Computed values

* beta-KSiH<sub>3</sub> (space group Pnma, no. 62), Ge-for-Si substitution (Ge<sub>Si</sub>), 1 out of 8: HISS theoretical largest energy gap near the Fermi level 3.658 eV, theoretical energy of the lowest unoccupied state relative to the highest occupied state 3.658 eV
* monoclinic NiWO<sub>4</sub> (space group P2/c, no. 13), Li-for-Ni substitution (Li<sub>Ni</sub>), 1 out of 4: HSE06 hybrid DFT (remark: not the ground state) theoretical largest energy gap near the Fermi level 2.965 eV, theoretical energy of the lowest unoccupied state relative to the highest occupied state 0.000 eV, total spin magnetic moment of the cell 5 μ_B, maximum site-projected spin moment 1.712 μ_B; vs experiment: undoped NiWO4 (wolframite, P2/c): band gap = 2.97 eV
* cubic Zr<sub>2</sub>Ir<sub>6</sub>B (space group Fm-3m, no. 225): HSE06 hybrid DFT theoretical band gap E<sub>g</sub> 0.0 eV
* hexagonal SrAs<sub>2</sub>O<sub>6</sub>(10-11) (space group P6<sub>3</sub>/mcm, no. 193), d<sub>slab</sub> = 3.9 Å: HSE03 theoretical E<sub>g</sub> (direct) 5.151 eV
* rhombohedral Cu<sub>3</sub>Si<sub>2</sub>(10-11) (space group R-3m, no. 166), d<sub>slab</sub> = 6.9 Å: HISS theoretical band gap E<sub>g</sub> 0.0 eV
* Hf2ZrSnS8 (space group C2/m), sheet, 3 layers: DFT-LDA electron affinity χ 5.8 eV
* tetragonal Fe<sub>2</sub>AlSi (space group P4/mmm, no. 123), Co-for-Fe substitution (Co<sub>Fe</sub>), 1 out of 16: r2SCAN+rVV10 DOS near E<sub>F</sub> (about ±0.4 eV) 0.751 states/eV per atom
* δ-Pd2Al3 (space group P-3m1), W substituting for Al (6-fold site), 2.38% W: HISS DOS near E<sub>F</sub> (about ±0.4 eV) 0.204 states/eV per atom
* hexagonal W<sub>3</sub>MoC<sub>4</sub>(11-20) (space group P-6m2, no. 187), d<sub>slab</sub> = 7.2 Å: DFT (PBEsol) surface energy σ 4.1 J m-2
* tetragonal Sc<sub>2</sub>Zr<sub>2</sub>BiAs (space group I4mm, no. 107), P-for-Bi substitution (P<sub>Bi</sub>), 1 out of 5: PET-OMat-S (machine-learned potential) substitution energy E<sub>sub</sub> -1.7 eV
* orthorhombic CaCrO<sub>3</sub>(0 0 1) (space group Pnma, no. 62), d<sub>slab</sub> = 5.2 Å: HSE06 hybrid DFT (remark: not the ground state) maximum site-projected spin moment 1.668 μ_B
* triclinic In<sub>7</sub>SnAs<sub>5</sub>Sb (space group P1, no. 1), far configuration: r2SCAN meta-GGA a 8.659 Å, lattice constant b 10.00 Å, lattice constant c 11.69 Å, closest separation of the Sn atom pair 6.105 Å
* delafossite CuInO2 (space group R-3m): r2SCAN meta-GGA theoretical largest energy gap near the Fermi level 0.678 eV, theoretical energy of the lowest unoccupied state relative to the highest occupied state 0.678 eV
* tetragonal NaAg<sub>2</sub>AsO<sub>4</sub> (space group I-42m, no. 121), Si-for-As substitution (Si<sub>As</sub>), 1 out of 4: r2SCAN meta-GGA total spin magnetic moment of the cell 1 μ_B, maximum site-projected spin moment 0.098 μ_B
* triclinic AuSbS<sub>2</sub> (space group P-1, no. 2), neutral S vacancy (V<sub>S</sub>) (site 2 of 2), 32 atoms per supercell, pure elements as reference: r2SCAN+D3(BJ) energy of formation 1.7 eV
* PdCr2Te4 (space group I41/amd), Ti substituting for Cr, 1 in 8: r2SCAN meta-GGA DOS near E<sub>F</sub> (about ±0.4 eV) 0.496 states/eV per atom, spin polarisation near the Fermi level -0.91 %, total spin magnetic moment of the cell 19.56 μ_B, maximum site-projected spin moment 3.263 μ_B
* tetragonal CrTi<sub>2</sub>Ge<sub>2</sub> (space group P4/mbm, no. 127), Ta-for-Ti substitution (Ta<sub>Ti</sub>), 1 out of 12: r2SCAN meta-GGA substitution energy E<sub>sub</sub> 0.7 eV
* rhombohedral AsAgSe<sub>2</sub> (space group R-3m, no. 166): r2SCAN+D3(BJ) average volume per atom 21 A^3/atom; vs experiment: volume = 22.54 Å³/atom (diffraction)
* Rb2MgCrH6 (space group P-3m1): DFT (PBEsol) modulus of rigidity (Hill average) 11.64 GPa, polycrystalline Young's modulus (Hill) 29.13 GPa, single-crystal elastic constant C11 32.89 GPa, single-crystal elastic constant C12 11.32 GPa, single-crystal elastic constant C13 -0.22 GPa, single-crystal elastic constant C33 100.8 GPa
* tetragonal BaMgBiH(1 0 0) (space group P4/nmm, no. 129), d<sub>slab</sub> = 7.1 Å: r2SCAN+D3(BJ) ionization energy 3.5 eV
* rhombohedral Cr<sub>3</sub>Fe(0001) (space group R-3m, no. 166), d<sub>slab</sub> = 4.8 Å: r2SCAN meta-GGA (remark: doubtful) surface energy σ 3.0 J m-2
* orthorhombic CrRh<sub>2</sub> (space group Cmcm, no. 63): r2SCAN+rVV10 formation energy from the elements 0.0 eV per atom
* RbAgHgSe2 (space group I-4m2): PET-MAD-S 1.6 (machine-learned potential) bulk modulus B<sub>0</sub> 25 GPa
* cubic CsK<sub>3</sub>Au<sub>4</sub> (space group Im-3m, no. 229): DFT (PBEsol) bulk modulus B<sub>0</sub> 17 GPa